Sc2Rh4Au2B [I4/mmm]; MACE-MPA-0 (machine-learned potential); ΔHf: -0.69 eV per atom
Cu2HgSnSSe3 [Cm], under uniaxial strain of -1% in the [001] direction; PBEsol; strain energy: 0.478 meV per atom; uniaxial tensile stress (negative in compression): -0.609 GPa
intermetallic UPb [I41/amd]; LDA; mean atomic volume: 24.7 A^3/atom [experiment: volume = 27.57 Å³/atom (diffraction)]
ScBi3Sb2Se9 [P3m1]; MACE-MPA-0+D3(BJ) (machine-learned potential); ΔHf: -0.60 eV per atom
Au6Sn2Bi3Sb [Amm2], +0.8% uniaxial strain along [001]; HSE12; computed bandgap energy: 0.00 eV
Ga7P2As3Sb2 [Cm], at 1 GPa; r²SCAN; computed bandgap energy: 0.60 eV
Co [Pm-3n]; PET-OMat-S (machine-learned potential); longitudinal sound speed in the polycrystalline material: 5.339 km s⁻¹; shear sound speed (polycrystalline): 2.387 km s⁻¹; elastic-constant Debye temperature TD: 360.2 K [experiment: Co (fcc + hcp): longitudinal speed of sound = 5.749 km/s (polycrystal, cast, mixed 33% fcc and 67% hcp); Co (hcp, P63/mmc): transverse speed of sound = 3037 m/s (polycrystal); Co (hexagonal, P63/mmc): Debye temperature = 385 K (mean value)]
Sr2CaPBi [P4/mmm]; r²SCAN; conduction-band effective mass: 0.05 mₑ
La6PAs5 [C2/m], +3% shear strain between [001] and [010]; HSE06; computed bandgap energy: 0.00 eV
Hg3GeO4 [P1], +1.5% biaxial strain in the (100) plane, other dimensions held; LDA; computed lowest direct band-gap energy E_dir: 2.141 eV
Sr2CoB2O6 [C2/m]; r²SCAN; total magnetic moment per atom: 0.27 μB/atom
Ge4Sb2Te7 [R-3m]; r2SCAN+rVV10; a: 4.234 Å; c: 72.68 Å; density: 6.302 g cm⁻³; mean distance to the closest neighbouring atom: 2.969 Å [experiment: a = 4.207, c = 72.79 Å (trigonal), density = 6.408 g/cm³ (trigonal, calculated from lattice parameters)]
intermetallic IrCu3 [C2/m]; r²SCAN; electronic density of states near the Fermi level (within about 0.2 eV): 0.649 states/eV per atom; average Fermi velocity: 3.907 10⁵ m/s
lead tin oxide PbSnO3 [R-3c], at 6 GPa; PET-OMAD-S (machine-learned potential); mean atomic volume: 13.0 A^3/atom [experiment: PbSnO3 (Fd-3m) at ambient pressure: volume = 15.39 Å³/atom (diffraction)]
Rb2Cu2STe [Amm2]; HSE06; computed lowest direct band-gap energy E_dir: 2.586 eV; hole conductivity effective mass (directional harmonic mean): 1.076 mₑ
K3TeO3F3 [R3]; PBEsol; ΔHf: -2.03 eV per atom
Al4SnSiSe2 [I-4]; PBEsol+D3(BJ); computed bandgap energy: 0.84 eV
Cu2PbSe2Te [Imm2]; PET-MAD-S 1.6 (machine-learned potential); compression modulus: 53 GPa
Rb2TiBr4I2 [C2/m]; LDA; mean atomic volume: 30.6 A^3/atom
SO3 [P-421c]; HSE06+D3(BJ); computed bandgap energy: 7.59 eV
C13H6S12 [P-1], at 0.5 GPa; HSE06+D3; computed lowest direct band-gap energy E_dir: 2.025 eV; hole conductivity effective mass (directional harmonic mean): 1.152 mₑ
intermetallic LaMgBi2 [I4/mmm]; HISS (remark: doubtful); electronic density of states near the Fermi level (within about 0.2 eV): 0.357 states/eV per atom
intermetallic Pd5Mg [C2/m]; EAM (force field); modulus of rigidity (Hill average): 31.92 GPa; Hill-averaged Young's modulus: 89.64 GPa; Poisson's ratio (Hill): 0.404; longitudinal sound speed in the polycrystalline material: 4.471 km s⁻¹; shear sound speed (polycrystalline): 1.794 km s⁻¹; elastic-constant Debye temperature TD: 242.5 K
MgSc2SiO6 [P-6m2]; optPBE-vdW; ΔHf: -3.16 eV per atom